DFT results

A Bi_Se center (next to 3 W) in MoWSe2S2 (space group P3m1, #156) (sublattice concentration 1/8) was studied in PBE (remark: doubtful: the moment doesn't fit the electron count, so bands are partly filled on this k-mesh), where its theoretical largest spacing between adjacent energy levels near the Fermi level equals 0.399 eV and its theoretical occupied-unoccupied gap equals 0.000 eV. As measured, MoWSe2S2 (alloy, P63/mmc) has an optical gap of 1.74 eV (nanostructure, UV-Vis absorbance).

A (11-20) slab of 3R-GaCuO2 (5.9 Å slab) was studied in optB88-vdW (remark: doubtful: it includes the strain energy of another functional's geometry), where its surface energy γ equals 1.16 J/m².

Within WC, a (11-20) slab of Mg3HgS2Te2 (space group P3m1, #156) (10.8 Å slab) is found to have an E_vac − E_CBM of 3.76 eV.

Within PBE+D3(BJ), ordered Bi2S1.5Se1.5 (space group C2/m, #12) is found to have an average interlayer spacing of 9.384 Å.

Within PBE, a (010) slab of C54 TiSi2 (space group Fddd, #70) (12.3 Å slab) is found to have a density of electronic states g(E) within roughly 0.2 eV on either side of the Fermi level of 0.502 states/eV per atom.

Within PBEsol, a (010)-oriented film of SnBaS2 (about 12 Å thick, with strontium in place of the outermost barium) is found to have a theoretical E_g^dir of 1.734 eV.

Within PBE, a (100) slab of Si3GeSn2 (space group Imm2, #44) (H-capped slab of thickness 6.1 Å) (remark: doubtful: it includes the strain energy of another functional's geometry) is found to have a surface formation energy with respect to the bulk and H2 molecules of 0.091 J/m².

Within PBEsol+U, HgMnCs2F6 (space group Fm-3m, #225) (remark: doubtful: the gap is so narrow that the bands may be crossed or inverted) is found to have a theoretical electronic band gap of 0.14 eV.

Within r²SCAN+rVV10, a 2D slab of 3R-MoS2 (space group R3m, #160) (2-layer slab) (remark: doubtful) is found to have an E_vac − E_CBM of 4.33 eV. Experiment gives MoS2 (P63/mmc) an electron affinity of 4 eV.

A Hf_Na center in cubic Laves phase Au2Na (sublattice concentration 1/8) was studied in PBEsol, where its density of electronic states g(E) within roughly 0.4 eV on either side of the Fermi level equals 0.361 states/eV per atom.

Within LDA, a (11-20) slab of FeCo (space group P-6m2, #187) (8.6 Å slab) (remark: doubtful) is found to have a WF of 4.82 eV.

A (11-20) slab of Al2NP (space group R3m, #160) (8.7 Å slab) was studied in r2SCAN, where its E_vac − E_CBM equals 4.12 eV.

Within r2SCAN, a (11-20)-oriented film of CaSi2 (about 8 Å thick, with strontium in place of the outermost calcium) is found to have a WF of 3.36 eV.

The (010) surface of α-PbO2-type SnO2 (space group Pbcn) (11.7 Å film) was studied in HSE06, where its theoretical electronic band gap equals 2.44 eV. As measured, SnO2 (Pbcn) has a band gap of 3.74 eV (film, optical transmission).

Within SevenNet-0 (machine-learned potential), HfLi8O6 (space group R-3, #148) is found to have a mean atomic volume of 9.1 Å³ per atom.

Within r2SCAN, a (100) slab of TlCu2Te2 (space group I4/mmm, #139) (3.9 Å slab) is found to have a surface energy γ of 0.23 J/m².

Within PBE+D3(BJ), ordered CdI1.5Cl0.5 (space group R-3m, #166) (remark: doubtful) is found to have a direction-averaged hole mass m_h (harmonic mean) of 0.767 m_0.

A (001) slab of SnSi2O6 (space group C2/c, #15) (5.1 Å slab) was studied in LDA, where its ionization energy equals 7.08 eV.

Within PBEsol, a Si_As center in LiAsSe2 (space group C2/m, #12) (sublattice concentration 1/8) is found to have a substitution energy E_sub of -0.02 eV.

Within MACE-MPA-0 (machine-learned potential), Hf3ZrC2Si2 (space group Pm) is found to have a bulk modulus of 157 GPa.

Within MACE-MPA-0+D3(BJ) (machine-learned potential), HfZr2TiO8 (space group C222) is found to have a mean atomic volume of 13.8 Å³ per atom.

Within LDA, MoWSe2Te2 (space group Cm, #8) is found to have an electron effective mass of 0.51 m_0.

A neutral H_i center in antifluorite Li2S (48-atom simulation cell) was studied in PBEsol+D3(BJ), where its total magnetization of the cell equals 1 μB.

Within PBE, a (11-20) slab of FeNi (space group P-6m2, #187) (6.3 Å slab) is found to have a surface energy γ of 2.18 J/m².